Q: What does r²SCAN give for Al3 Cu1 Ir1 Ni1 Sc3 (P6̄2m)?
A: The enthalpy of formation is -0.7 eV atom⁻¹.

Q: What does PET-MAD-S 1.6 (machine-learned potential) give for ScSbSTe2 (Cm)?
A: The enthalpy of formation is -0.5 eV atom⁻¹.

Task: estimate the AM05 result for Cr1 La1 Ru1 Si2 (I4̄m2) (remark: doubtful: it includes the strain energy of another functional's geometry).
Answer: enthalpy of formation -0.6 eV atom⁻¹

Q: What does GGA-PBEsol give for Cu4 Hg1 S5 (I4̄)?
A: The enthalpy of formation is -0.2 eV atom⁻¹.

Task: estimate the r²SCAN result for WCrSi3C5 (P3m1).
Answer: enthalpy of formation 0.1 eV atom⁻¹

Q: What does PET-MAD-S 1.6 (machine-learned potential) give for Hg2 Mg1 Pd5 (I4/mmm)?
A: The enthalpy of formation is -0.3 eV atom⁻¹.

Q: What does GGA-PBE give for Ho3MnCrSe7 (P63)?
A: The enthalpy of formation is -1.5 eV atom⁻¹.

Q: What does PET-OMat-S (machine-learned potential) give for HgZn4S3Se2 (Imm2)?
A: The enthalpy of formation is -0.6 eV atom⁻¹.

Task: estimate the LDA result for Ba1 La1 N1 O1 (Pca2₁) (remark: doubtful: it includes the strain energy of another functional's geometry).
Answer: enthalpy of formation -2.2 eV atom⁻¹

Q: What does PET-OMat-S (machine-learned potential) give for Sn7Si2C (R3m)?
A: The enthalpy of formation is 0.5 eV atom⁻¹.

Q: What does LDA give for Pt1 Si2 Zr2 (Immm) (remark: doubtful: it includes the strain energy of another functional's geometry)?
A: The enthalpy of formation is -1.1 eV atom⁻¹.

Q: What does r²SCAN give for Hg2 Mg2 Te5 Zn1 (R3m)?
A: The enthalpy of formation is -0.6 eV atom⁻¹.

Q: What does r²SCAN give for Bi2 Mg1 Sn1 (P4/mmm)?
A: The enthalpy of formation is 0.1 eV atom⁻¹.

Task: estimate the HSE result for La1 Sb1 (F4̄3m) (remark: doubtful: it includes the strain energy of another functional's geometry).
Answer: enthalpy of formation -1.0 eV atom⁻¹
When La1 Sb1 (Fm-3m) is measured, the formation enthalpy is -261.1 kJ/mol, or -1.353 eV/atom (300 K, direct-reaction isoperibol calorimetry).

Q: What does SevenNet-0 (machine-learned potential) give for Ga4GeSe3 (P2/c)?
A: The enthalpy of formation is -0.3 eV atom⁻¹.

Q: What does MACE-MPA-0 (machine-learned potential) give for Sr2As2O2Se3 (C2/m)?
A: The enthalpy of formation is -1.5 eV atom⁻¹.

Task: estimate the AM05 result for Sb2 Sc1 (P4/nmm) (remark: doubtful: it includes the strain energy of another functional's geometry).
Answer: enthalpy of formation -0.6 eV atom⁻¹

Task: estimate the OFR2 result for Ge1 O8 Rb2 Se2 (R3̄m).
Answer: enthalpy of formation -1.1 eV atom⁻¹

Task: estimate the LAK result for Ba1 Nb2 O8 Pb2 (R3m) (remark: doubtful: it includes the strain energy of another functional's geometry).
Answer: enthalpy of formation -2.6 eV atom⁻¹

Task: estimate the PET-MAD-S 1.6 (machine-learned potential) result for CsPbH (P21/m).
Answer: enthalpy of formation -0.3 eV atom⁻¹

Task: estimate the OFR2 result for Ba2Au6AlTl5 (Pm) (remark: doubtful: it includes the strain energy of another functional's geometry).
Answer: enthalpy of formation -0.4 eV atom⁻¹

Q: What does PET-OMAD-S (machine-learned potential) give for Be3 Cd1 Hg3 S7 (R3m)?
A: The enthalpy of formation is -0.5 eV atom⁻¹.

Task: estimate the BEEF-vdW result for Pt3PdS8 (R-3m).
Answer: enthalpy of formation -0.3 eV atom⁻¹

Task: estimate the r²SCAN result for Fe12Al3Ga (Imm2) (spins ferromagnetic) (remark: doubtful: it includes the strain energy of another functional's geometry).
Answer: enthalpy of formation -0.1 eV atom⁻¹

Task: estimate the GGA-PBEsol result for LiAgBi2Se4 (P2/m).
Answer: enthalpy of formation -0.5 eV atom⁻¹

Q: What does GGA-PBEsol give for Mg2Hf2SnO8 (C2/m)?
A: The enthalpy of formation is -2.8 eV atom⁻¹.

Q: What does r²SCAN give for NaMg5 (P6/mmm)?
A: The enthalpy of formation is 0.1 eV atom⁻¹.

Q: What does HSE give for Hg5 S4 Te1 (I4̄) (remark: doubtful: it includes the strain energy of another functional's geometry)?
A: The enthalpy of formation is -0.2 eV atom⁻¹.

Q: What does optPBE-vdW give for PtCo3Al (Imm2)?
A: The enthalpy of formation is -0.3 eV atom⁻¹.

Q: What does SOGGA give for C1 N2 O1 Te2 (P2₁2₁2₁) (remark: doubtful: it includes the strain energy of another functional's geometry)?
A: The enthalpy of formation is 0.5 eV atom⁻¹.

Q: What does r²SCAN give for Ni1 Pd1 Pt1 Te6 (P312) (remark: doubtful: it includes the strain energy of another functional's geometry)?
A: The enthalpy of formation is -0.3 eV atom⁻¹.

Q: What does GGA-PBEsol give for Ga3PNSb (P3m1)?
A: The enthalpy of formation is 0.0 eV atom⁻¹.